Simulation summary

TiSnTaS6 [P3m1] / DFT-LDA / density of states within about 0.2 eV of the Fermi level 0.283 states/eV per atom
monoclinic Ta3Ge4Si2 [C2] / LAK / density of states within about 0.2 eV of the Fermi level 0.347 states/eV per atom
cubic SnSi2 [Fm-3m] / DFT (PBE) / density of states within about 0.2 eV of the Fermi level 0.594 states/eV per atom / mean Fermi velocity 10.61 10⁵ m/s
Co [Im-3m] / LAK / density of states within about 0.2 eV of the Fermi level 0.809 states/eV per atom / mean Fermi velocity 5.580 10⁵ m/s / spin polarisation near the Fermi level -69.87 % / largest spin moment on one atom 1.981 μB [experiment: Co (Im-3m): ordered moment = 1.7 μB (film, for Co)]